Mo2O5 (space group C2/c) (double counting: following, kelvin: 600) was studied in r²SCAN+DMFT at 600 K, where its magnetic ions' share of the states at the poorer edge of the gap by DMFT, taken as 0 if there is no gap or a wide band sets it equals 30 %.
Within r²SCAN, the (110) surface of RuIr2O6 (space group P42/mnm) is found to have a surface energy of 1.64 J/m2.
Mn3RuIr2Si3 (space group Amm2, orthorhombic) was studied in r²SCAN, where its formation energy equals -0.63 eV/atom.
Within HSE, ZnGe(NH3)2(S4)S2 (space group I2_12_12_1, orthorhombic) is found to have a net magnetic moment of 0.00 μB/atom.
Within r²SCAN+U, ZnFe5O8 (space group F-43m, cubic) is found to have a density of 5.16 g/cm³ and an energy above competing phases of 8 meV/atom.
Within GGA-PBEsol, the (331) ordered Zr0.5Ti0.5Mn2 surface (space group F-43m, cubic) is found to have a surface energy of 3.05 J/m2.
ordered ScSn0.5Ge0.5 (space group C2/m, monoclinic) was studied in PET-MAD, harmonic, on a structure that the potential relaxed and DFT didn't, where its lowest optical phonon at Γ (negative if imaginary) by a learned potential equals 24 cm⁻¹, its highest phonon at Γ without the LO shift by a learned potential equals 275 cm⁻¹, its lowest phonon among the waves that double the cell (negative if imaginary) by a learned potential equals 14 cm⁻¹, its most imaginary phonon (negative, or 0 if there is none) by a learned potential equals 0 cm⁻¹, its top of the phonon spectrum by a learned potential equals 275 cm⁻¹ and its mean phonon frequency by a learned potential equals 164 cm⁻¹.
Within r²SCAN+rVV10, indium monosulfide (InS) (space group C2/m, monoclinic) is found to have a net magnetic moment of 0.00 μB/atom.
Within HSE, Nb4O5 (space group P42/nmc) is found to have a calculated band gap of 0.87 eV.
Within r²SCAN+U, Mg12Ni3O16 (space group I4/mmm, tetragonal) is found to have a formation energy of -2.60 eV/atom.
ZrSnS3 (space group Pnma, orthorhombic) was studied in DD-r²SCANH with spin-orbit coupling, where its excess of the least direct gap over the band gap by DD-r2SCANH equals 0.00 eV.
Sr2AgF7 (space group C2) was studied in r²SCAN, where its calculated band gap equals 0.79 eV.
Within r²SCAN+rVV10, FeBSe3 (space group Pmma, orthorhombic) (no spin) is found to have a density of 6.14 g/cm³, a cohesive energy of 3.88 eV/atom and a states at Fermi level of 0.631 per eV per atom.
Ga2Ge3N4 (space group P1, triclinic) was studied in r²SCAN, where its density equals 5.54 g/cm³ and its energy above competing phases equals 68 meV/atom.
Te2S (space group P31) was studied in r²SCAN+rVV10, where its density equals 5.03 g/cm³, its energy above competing phases equals 57 meV/atom, its cohesive energy equals 2.64 eV/atom and its states at Fermi level equals 0.01 per eV per atom.
When LaCuO3 (R-3c) is measured, the volume is 11.54 Å³/atom (diffraction). Within r²SCAN+U, LaCuO3 (space group R-3c, rhombohedral) is found to have a volume of 11.5 Å³/atom.
Within r²SCAN, Sr3RhO5 (space group Pnma, orthorhombic) is found to have a volume of 15.2 Å³/atom.
SrSiN2 (space group P2_1/c, monoclinic) was studied in the RPA on formation and cohesion (on r²SCAN's orbitals), where its formation energy by the RPA equals -1.31 eV per atom and its cohesive energy by the RPA equals 5.19 eV per atom.
The (10-13) surface of hexagonal MnNiGa (space group P63/mmc) was studied in r²SCAN, where its work function equals 4.27 eV.
Sr3Lu2Fe2Nb2As2N6S (space group I4mm, tetragonal) was studied in r²SCAN, where its formation energy equals -1.29 eV/atom.
GeSb2Se7 (space group P-1) was studied in r²SCAN+rVV10, where its calculated band gap equals 0.62 eV.
BiGeRuO7 (space group Cc) was studied in r²SCAN+rVV10, where its density equals 7.50 g/cm³, its energy above competing phases equals 153 meV/atom and its cohesive energy equals 4.50 eV/atom.
Within r²SCAN, Mo3CrFe6Ge2 (space group P3m1, trigonal) is found to have a volume of 13.0 Å³/atom.
Rb3TaS6 (space group P21) was studied in rev-vdW-DF2, where its density equals 3.76 g/cm³, its energy above competing phases equals 62 meV/atom and its states at Fermi level equals 0.44 per eV per atom.
Within r²SCAN+rVV10, Bi2NiS5 (space group P2/m, monoclinic) (remark: the magnetic order is undecided) is found to have a largest atomic moment of 1.34 μB, a magnetisation of 0.00 T, a size of the spin polarisation at Fermi level of 0.00 % and a lead of parallel spins over the best other order of -64 meV per magnetic atom.
Within r²SCAN+U, TlFeO(CO3) (space group P6_3/m, hexagonal) is found to have a volume of 14.7 Å³/atom.
Mn2Si3O8 (space group P-1, triclinic) was studied in r²SCAN, where its net magnetic moment equals 0.00 μB/atom.
Ca2SCl2 (space group R-3m) was studied in HSE, where its calculated least direct gap equals 5.43 eV.
Within r²SCAN, chalcopyrite BeCN2 is found to have a density of 3.34 g/cm³, an energy above competing phases of 130 meV/atom and a cohesive energy of 5.71 eV/atom.
Experiment gives VO2 (monoclinic M1, P21/c) a bulk modulus of 194 GPa (single crystal, 300 K, single-crystal XRD equation of state). vanadium dioxide (VO2) (space group P4_2/m, tetragonal) was studied in r²SCAN+U, where its bulk modulus equals 235 GPa.
FeMoO3 (space group P63/mmc) was studied in r²SCAN+U, where its net magnetic moment equals 0.00 μB/atom.
In the lab, MnFe2O4 (spinel, Fd-3m) shows a density of 5.03 g/cm³. manganese ferrite (MnFe2O4) (space group P3m1, trigonal) was studied in r²SCAN+U+rVV10, where its density equals 4.70 g/cm³ and its energy above competing phases equals 120 meV/atom.